Crystal	Symmetry	System	expt.	Functional	Remark	Result
CdS₄Sn₃	R3̄m	-	-	GGA-PBE	-	length of lattice vector a 4.088 angstrom; lattice constant c 39.76 angstrom; mass per unit volume 5.166 g/cc; average nearest-neighbour interatomic distance 2.868 angstrom; shortest Cd nearest-neighbour distance 2.796 angstrom; longest Cd–X distance (X = first-shell neighbor) 2.796 angstrom
Fe2Mn	I4/mmm	-3% uniaxial strain along [110]	-	GGA-PBEsol	doubtful	electronic density of states near the Fermi level (within about 0.2 eV) 1.100 states/eV per atom; mean magnitude of the group velocity on the Fermi surface 3.229 10⁵ m/s; spin polarisation of the electronic states near the Fermi level -9.67 %; highest spin magnetic moment among all atomic sites 1.557 μB; elastic strain energy 4.654 meV per atom; uniaxial normal stress (compression negative) -4.911 GPa
HgMg₃S₂Se₂	Cmm2	-	-	PET-OMat-S (machine-learned potential)	-	lowest Γ-point phonon frequency excluding acoustic modes (imaginary reported as negative) 39.47 cm^-1
ε-indium(II) selenide	P6̄m2	(0001)-plane biaxial strain: -0.8%	-	PBE+D3(BJ)	-	lowest Γ-point phonon frequency excluding acoustic modes (imaginary reported as negative) 14.53 cm^-1
AsClTi	P3m1	+3% biaxial strain parallel to (0001), zero out-of-plane strain	-	DFT-LDA	-	computed band gap Eg 0.76 eV
tetragonal perovskite barium titanium oxide	-	+1.6% uniaxial strain parallel to [001]	unstrained BaTiO3 (P4mm): volume = 12.86 Å³/atom (diffraction)	SevenNet-l3i5 (machine-learned potential)	-	average volume per atom 13.6 Å³ per atom
Mo2O3S3	Cmm2	-	-	r²SCAN+rVV10	-	E_f -1.07 eV/atom
gallium monotelluride	-	sheet	-	HSE06@PBE	-	computed band gap Eg 2.20 eV
RbBiO2	R-3m	-	-	MACE-MPA-0 (machine-learned potential)	-	average volume per atom 19.3 Å³ per atom
CdAs	P63mc	-	-	GGA-PBE	-	E_f 0.17 eV/atom
Pb₂Se₃Sn₂Te₃	Cm	-	-	vdW-DF-cx	doubtful: it includes the strain energy of another functional's geometry	E_f -0.24 eV/atom
Cd₃MgS₄	Amm2	-3% uniaxial strain parallel to [001]	-	GGA-PBE	-	computed band gap Eg 1.42 eV
Hg₂In	I4/mmm	-	-	PET-MAD-S 1.6 (machine-learned potential)	-	average volume per atom 26.0 Å³ per atom
strontium titanium oxide	P4mm	(001)-plane biaxial strain: +0.8%	unstrained SrTiO3 (cubic perovskite, Pm-3m): highest zone-centre phonon = 546 cm⁻¹ (earlier experimental reports)	r²SCAN	without LO-TO splitting	maximum zone-center phonon frequency (no LO-TO splitting) 539 cm^-1
C₃Si₇	R3m	-	-	GGA-PBE	-	electronic density of states near the Fermi level (within about 0.2 eV) 0.208 states/eV per atom
bismuth trisulfide	-	sheet	-	GLLB-SC	-	computed minimum direct band gap 2.530 eV
Yb2Ti2O7	Fd-3m	-	-	GGA-PBEsol	doubtful	hole eff. mass (directional harmonic avg.) 0.650 m_e
titanium(III) nitride	P6₃/mmc	-	TiN (NaCl type, Fm-3m): formation enthalpy = -336.6 kJ/mol, or -1.744 eV/atom	GGA-PBEsol	-	E_f -1.78 eV/atom
HfFeB	P-62m	-	-	MACE-MPA-0 (machine-learned potential)	-	bulk modulus B 197 GPa
Mo₃Se₈Sn	P6̄m2	-	-	rev-vdW-DF2	-	electronic density of states near the Fermi level (within about 0.4 eV) 0.221 states/eV per atom
KGdIr2Se6	P4/mmm	on the lattice of KGdIr2S6	-	GGA-PBE	-	average nearest-neighbour interatomic distance 2.518 angstrom; average Se-site bond length (2 nearest neighbors) 2.422 angstrom
C₄Nb₃Ta	Pmm2	(100)-plane biaxial strain: +3.6%	-	optB88-vdW	-	electronic density of states near the Fermi level (within about 0.4 eV) 0.243 states/eV per atom
O₉TeW₂	P3̄m1	-	-	GGA-PBE	doubtful: it includes the strain energy of another functional's geometry	E_f -1.63 eV/atom
Mo₂Nb	Fmmm	-	-	PET-MAD-S 1.6 (machine-learned potential)	-	lowest Γ-point phonon frequency excluding acoustic modes (imaginary reported as negative) 121.7 cm^-1
FeMo₃N₄	P2/m	-	-	GGA-PBE	-	average volume per atom 9.8 Å³ per atom
AlN₅Sc₄	C2/m	-	-	PET-MAD-S 1.6+D3(BJ) (machine-learned potential)	-	lowest Γ-point phonon frequency excluding acoustic modes (imaginary reported as negative) 218.7 cm^-1
Nb₂SSe₇W₂	Pm	(001)-plane biaxial strain: -1%	-	PBE+D3(BJ)	-	longest Se–X distance (X = first-shell neighbor) 2.592 angstrom; out-of-plane strain ε⊥ for the (001) orientation 0.328 %
HfTi3O8	Pmmm	-	-	GGA-PBEsol	-	computed band gap Eg 1.76 eV
CrGaP	P6̄2m	-	-	DFT-LDA	-	magnetic moment 0.00 μB per atom
As₃PZn₆	R3̄m	-	-	SevenNet-0 (machine-learned potential)	-	Hill-averaged shear modulus GH 15.21 GPa; Hill Young's modulus EH 42.21 GPa; elastic constant C11 84.80 GPa; elastic constant C12 53.50 GPa; elastic constant C13 47.17 GPa; elastic constant C33 96.60 GPa
Janus PtSSe	P3m1	(0001)-plane biaxial strain: +1.6%	-	PBE+D3(BJ)	-	out-of-plane strain ε⊥ for the (0001) orientation -2.157 %
Se₄TaV	P6̄m2	↑↓↑↓ spin stacking of (101̄0) planes	-	GGA-PBE	-	highest spin magnetic moment among all atomic sites 0.315 μB